DFT results

NiO4S (Cmcm) by HSE06+D3 (remark: D3 may have made this false) → enthalpy of formation -1.53 eV per atom [expt.: formation enthalpy -872.9 kJ/mol (298.15 K)]
fluorite O2Tb, 4f in valence by DFT (r2SCAN) → enthalpy of formation -3.38 eV per atom [expt.: formation enthalpy -971.4 kJ/mol (powder, solution calorimetry on a series of terbium oxides)]
In(OH)3 (R-3) by hybrid DFT (HSE06) → enthalpy of formation -1.30 eV per atom [expt.: In(OH)3 (cubic, Im-3): formation enthalpy -916 kJ/mol, or -1.36 eV/atom]
BaI4O12Pd (P1) by rev-vdW-DF2 → enthalpy of formation -0.79 eV per atom